DFT results

| formula | space group | case | theory | remark | result | experiment |
|---|---|---|---|---|---|---|
| SnFeAg2Se4(010) slab | Pmn21, No. 31 | - | RPBE | - | RPBE-calculated hydrogen adsorption energy ΔE_H* 0.806 eV; CO adsorption energy (RPBE) -0.11 eV; RPBE-calculated ΔE_ads(H) − ΔE_ads(CO) 0.92 eV | - |
| lithium aluminum disulfide(101) slab | I-42d, No. 122 | - | r²SCAN | - | surface energy σ 0.69 J/m2 | - |
| CoHo3O6 | Cmc21, No. 36 | - | r2SCAN+rVV10 | - | heat of formation -3.29 eV/atom | - |
| SnHfSc | P63/mmc, No. 194 | - | r²SCAN | - | heat of formation -0.45 eV/atom | - |
| YKSiS4 | P21, No. 4 | gap: HSE06, wavelength: 589, thickness: 500 | r2SCAN with independent particles and HSE06's gap, where absorption reaches 1 per μm | by direct transitions alone, 0.26 eV above the indirect gap | absorption onset (α = 1 μm⁻¹) 4.13 eV | - |
| L21 GaTaNi2 | - | - | r²SCAN | - | V/N 13.0 Å³ per atom | volume 13.05 Å³/atom (diffraction) |
| CuGeAsS | Pmn21 | - | HSE | - | theoretical VBM–CBM gap 0.91 eV | - |
| ZnCd4O5 | R3m, No. 160 | Na_i center | r²SCAN | may include the filling of a band | voltage for inserting one sodium atom 1.41 V | - |
| CdAg2GeTeS3 | Cm, No. 8 | - | r2SCAN+rVV10 | - | net spin moment 0.00 μ_B/atom | - |
| dipotassium tetraiodozincate | P21/m, No. 11 | - | HSE | - | theoretical VBM–CBM gap 4.19 eV | - |
| Zn8Cd7MgSe8S8 | P1, No. 1 | - | r²SCAN | - | density 4.85 g/cc; energy above the lowest-energy combination of other phases 85 meV atom⁻¹; E_coh 2.86 eV/atom | - |
| SnZnAg2TeS3(001) slab | Cm, No. 8 | - | r2SCAN+rVV10 | may be polar | surface energy σ 0.94 J/m2 | - |